DFT results

Calculations on Ta2MoHg intermetallic (Fm-3m, #225) (at a pressure of 4 GPa) with DFT-PBEsol yield an atomic volume of 17.2 Å³ per atom.
With SevenNet-l3i5 (machine-learned potential), we obtain for LiBiO2 (R-3m) an atomic volume of 13.8 Å³ per atom. When LiBiO2 (Ibam) is measured, the volume is 14.51 Å³/atom (diffraction).
With DFT (r2SCAN), we obtain for the lanthanum silver indium antimonide La2AgInSb4 (P-4m2, #115) (at a pressure of 1.5 GPa) an atomic volume of 27.5 Å³ per atom.
With GFN1-xTB (tight binding), we obtain for anatase titanium dioxide (I4_1/amd, #141) (under biaxial strain of -3% in the (100) plane) an atomic volume of 9.9 Å³ per atom. Measurements on unstrained TiO2 (I41/amd) find a volume of 11.35 Å³/atom (298 K, diffraction).